Simulation summary

PET-OMAD-S (machine-learned potential) gives K4BeP2 in R-3m a directionally averaged lattice thermal conductivity κ_L at 300 K of 1.062 W m⁻¹ K⁻¹, a κ_L perpendicular to c at 300 K of 1.075 W m⁻¹ K⁻¹, a κ_L,c(300 K) of 1.036 W m⁻¹ K⁻¹ and an isotopically pure lattice thermal conductivity κ_pure at 300 K, averaged over x, y and z of 1.063 W m⁻¹ K⁻¹.
LDA predicts that antifluorite sodium selenide (at 0.5 GPa) has a conduction-band effective mass of 0.22 m_0.
Measurements on HfC (Fm-3m) find a Poisson's ratio of 0.18 (298 K) and a Debye temperature of 549 K (calorimetric, per gram-atom basis, average or preferred value, low-temperature heat capacity). PBEsol predicts that rocksalt hafnium carbide has a frequency of the highest optical mode at Γ in the computed cell of 586.9 cm-1, a VRH Poisson's ratio of 0.199, a polycrystalline longitudinal sound velocity of 6.290 km s⁻¹, a shear sound speed (polycrystalline) of 3.856 km s⁻¹ and a Debye temperature derived from elastic moduli of 550.4 K.
When Au0.5Pt0.5 (alloy) is measured, the resistivity is 43.5 μΩ cm (quenched single-phase solid solution, approximate maximum near 50% Au). PBEsol gives PtAu in No. 123 an electrical resistivity at 300 K of 5.4 μΩ·cm.
PBEsol predicts that zinc metatitanate in No. 148 (on the lattice of CdTiO3) has a mean nearest-neighbor separation of 1.924 angstrom and a mean Zn-site bond distance (CN = 6) of 2.335 angstrom.
In the lab, unstrained SrS (NaCl type, Fm-3m) shows a smallest direct gap of 4.83 eV (single crystal, 2 K, direct gap at X point). PBEsol predicts that NaCl-type strontium sulfide (+2.4% uniaxial strain along [111]) has a calculated lowest direct bandgap of 2.727 eV.
PBEsol predicts that ThCr2Si2-type LaPd2As2 has an E_f of -0.94 eV per atom.
As measured, Li2O (Fm-3m) at ambient pressure has an optical gap of 6.6 eV (optical absorption). GW (G0W0 from LDA) predicts that Li2O in Fm-3m (at 6 GPa) has a calculated electronic band gap of 7.88 eV.
r²SCAN predicts that alpha-titanium has an electronic density of states near the Fermi level (within about 0.2 eV) of 0.836 states/eV per atom and an average electron speed at the Fermi level of 3.342 10⁵ m/s.
PBEsol gives ScInN2 in No. 123 (at 3 GPa) (remark: doubtful) a hole effective mass m_h* harmonically averaged over directions of 0.509 m_0.
As measured, ScB2 (P6/mmm) has a formation enthalpy of -307 kJ/mol, or -1.061 eV/atom (AlB2 type, solution calorimetry). PBE gives AlB2-type scandium diboride in No. 191 an E_f of -0.85 eV per atom.
As measured, TaAl3 (I4/mmm) has a band gap of 0 eV (metallic, no gap). AM05 predicts that D022 TaAl3 in I4/mmm has a calculated electronic band gap of 0.00 eV.
When HgTe (F-43m) is measured, the shear modulus is 14.6 GPa (290 K, Hill average from single-crystal stiffnesses), the Young's modulus is 39.4 GPa (290 K, Hill average from single-crystal stiffnesses), the C11 is 54.8 GPa (zincblende, 290 K), the C12 is 36.6 GPa (zinc blende, 300 K), the C44 is 21.16 GPa (single crystal, 290 K, ultrasonic) and the Poisson's ratio is 0.344 (isotropic average of measured elastic constants). PET-OMAD-S (machine-learned potential) gives mercury telluride in No. 216 a polycrystalline shear modulus in the Voigt-Reuss-Hill approximation of 8.70 GPa, a Young's modulus E in the Hill approximation of 24.23 GPa, a stiffness matrix element C11 of 42.45 GPa, a stiffness matrix element C12 of 34.89 GPa, a stiffness matrix element C44 of 15.05 GPa and a VRH Poisson's ratio of 0.392.
PBEsol predicts that B2 cobalt aluminide (+2.25% uniaxial strain along [110]) (remark: doubtful) has an average electron speed at the Fermi level of 2.878 10⁵ m/s.
LDA predicts that ScY2AlN4 in Cmmm (on the lattice of ScIn2AlN4) has a softest optical mode frequency at q = 0 (negative if unstable) of -257.8 cm-1.
WC gives ZrSc3Ru4 in No. 229 an electronic density of states near the Fermi level (within about 0.4 eV) of 0.730 states/eV per atom.